Calculated properties

According to r2SCAN+D3(BJ)-ATM+SOC, a sheet of TaSe2 (space group P63/mmc) (2 layers) has a density of states at the Fermi level of 0.756 states/eV per atom. At the rVV10 level, a (010)-oriented CaHfSi2 surface (space group Amm2, #38) (6.0 Å film) shows a density of states at the Fermi level of 0.845 states/eV per atom. Experimentally, Ni (Fm-3m) has an ordered moment of 0.62 μB (for Ni, neutron scattering). At the r2SCAN level, Ni (space group Fm-3m, #225) shows a density of states at the Fermi level of 1.193 states/eV per atom, a mean Fermi velocity of 3.686 10⁵ m/s, a spin polarisation near the Fermi level of -76.87 % and a largest spin moment on one atom of 0.787 μB. At the PBE level, a (010)-oriented HgPb2Sn surface (space group Cm, #8) (5.1 Å film) shows a density of states at the Fermi level of 0.443 states/eV per atom.